When rock-salt SrSe (space group Fm-3m, no. 225) (under biaxial strain of -1.2% in the (001) plane) is calculated with LDA (VWN), the calculated minimum direct band gap is 2.592 eV. As measured, unstrained SrSe (NaCl type, Fm-3m) has a smallest direct gap of 4.47 eV (single crystal, 2 K, direct gap at X point).
When cubic ZnTe (-2.4% uniaxial deformation along [110]) is calculated with RS-DDH, the calculated minimum direct band gap is 1.958 eV. Measurements on unstrained ZnTe (F-43m) find a band gap of 2.26 eV (298 K).
We ran PBEsol on TiSi2C3 (space group P3m1, no. 156) (under 15 GPa) and found that its calculated minimum direct band gap is 1.214 eV.
When BaAl2S4 (space group Cccm, no. 66) is calculated with HSE06, the calculated minimum direct band gap is 4.819 eV. In experiments on BaAl2S4 (cubic, Pa-3), the band gap is 4.1 eV.
We ran GW (G0W0@HSE06) on InAl7N5AsP2 (space group Pm, no. 6) (+2% uniaxial deformation along [010]) and found that its calculated minimum direct band gap is 1.226 eV.
When In3P2N (space group P3m1, no. 156) is calculated with B3PW91 (remark: doubtful: the run may have ended in a false, metastable or unconverged electronic or spin state), the calculated minimum direct band gap is 0.319 eV.
When CaMg3Sb2N6 (space group P1, no. 1) is calculated with optB86b-vdW, the calculated minimum direct band gap is 1.515 eV.
We ran DD-RSH-CAM on CaLaNO (space group R3m, no. 160) (same cell size and shape as SrLaNO) and found that its calculated minimum direct band gap is 3.739 eV.
When Mg4SeTe3 (space group R3m, no. 160) (same cell size and shape as Mg4STe3) is calculated with N12, the calculated minimum direct band gap is 2.016 eV.
When hexagonal diamond Si (space group P63/mmc) (+3% biaxial strain in the (10-10) plane) is calculated with B3LYP, the calculated minimum direct band gap is 2.152 eV. Experiment gives Si (Fd-3m) a smallest direct gap of 3.29 eV (at 300 K, by electroreflectance, on a single crystal).
We ran GW (G0W0@HSE06) on Ba3Al4O9 (space group R-3m, no. 166) and found that its calculated minimum direct band gap is 6.261 eV.
We ran HSE06+D3(BJ) on CCl2F2 (space group Fdd2, no. 43) (under 1.5 GPa) and found that its calculated minimum direct band gap is 7.359 eV.
When Ca6S5Se (space group C2/m, no. 12) (-3% uniaxial deformation along [100]) is calculated with HSE06, the calculated minimum direct band gap is 3.855 eV.
We ran DD-PBE0 on MgCdO2 (space group R-3m, no. 166) (under biaxial strain of -1% in the (0001) plane) and found that its calculated minimum direct band gap is 3.764 eV.
We ran ωB97X on AuBC4N4 (space group P-43m, no. 215) and found that its calculated minimum direct band gap is 10.33 eV.
We ran HSE06 on Sr2SnO2SeS (space group Cm) and found that its calculated minimum direct band gap is 3.104 eV.
We ran HSE06 on Fr2NbSeCl5 (space group I4mm, no. 107) and found that its calculated minimum direct band gap is 2.764 eV.
We ran LDA on CaLaAsSe (space group R3m, no. 160) and found that its calculated minimum direct band gap is 1.045 eV.
We ran PBE0 on SnSeS4 (space group P2/m, no. 10) and found that its calculated minimum direct band gap is 2.718 eV.
We ran evGW0@r2SCAN on CdBe3Te4 (space group Pmm2, no. 25) and found that its calculated minimum direct band gap is 2.805 eV.
When anti-K2NiF4-type K4OBr2 is calculated with optB86b-vdW, the calculated minimum direct band gap is 0.948 eV.
When Ga3Al2P3Sb2 (space group Imm2, no. 44) (under biaxial strain of -1% in the (001) plane) is calculated with PBE0, the calculated minimum direct band gap is 1.749 eV.
When BaCu2HfS4 (space group I222) is calculated with rMS-RPBEl, the calculated minimum direct band gap is 1.873 eV.
We ran r2SCAN on NaGeAs (space group R3m, no. 160) (same cell size and shape as NaGeP) and found that its calculated minimum direct band gap is 1.976 eV.
We ran N12-SX on CsVOBrCl3 (space group P1, no. 1) (under biaxial strain of -2% in the (100) plane) and found that its calculated minimum direct band gap is 2.130 eV.
We ran TASK on SnO (space group Pca21, no. 29) (under 4 GPa) (remark: doubtful: the cell's symmetry or starting geometry may have kept it from a lower structure) and found that its calculated minimum direct band gap is 2.503 eV. Measurements on SnO (P4/nmm) at ambient pressure find a smallest direct gap of 2.5 eV.
We ran HSE12s on Zn7Se4S2Te (space group Cm, no. 8) (shear strain of +5.4% between the [001] and [010] directions) and found that its calculated minimum direct band gap is 1.947 eV.
When AgZnPO4 (space group I-4, no. 82) (under biaxial strain of -1.6% in the (001) plane) is calculated with MS0, the calculated minimum direct band gap is 2.660 eV.
We ran HSE06 on CaSnF6 (space group Fm-3m, no. 225) (under 4 GPa) and found that its calculated minimum direct band gap is 8.400 eV.
We ran TASK on MgHfN2 (space group R-3m, no. 166) (under 10 GPa) and found that its calculated minimum direct band gap is 3.247 eV.
We ran PBE0 on MgHg3S4 (space group P-4m2, no. 115) and found that its calculated minimum direct band gap is 1.829 eV.
We ran LDA on Sr2NBr (space group R3m, no. 160) and found that its calculated minimum direct band gap is 1.870 eV.